First-principles data

Calculations on Bi3AsO7 (P-1) with PBE yield a volume per atom of 14.8 Å^3/atom.

With GW (G0W0 from PBE), we obtain for ordered Al0.5Sc0.25In0.25N (P2/m) a calculated minimum direct band gap of 3.126 eV.

Calculations on elemental rubidium (Rb) (I41/amd) with r2SCAN+D4 yield a volume per atom of 96.2 Å^3/atom. As measured, Rb (Im-3m) has a volume of 88.37 Å³/atom (77 K, diffraction).

Calculations on Nb2Mo2Ge3Si5 (Amm2) with AM05 yield a density of states within about 0.4 eV of the Fermi energy of 0.293 states/eV per atom.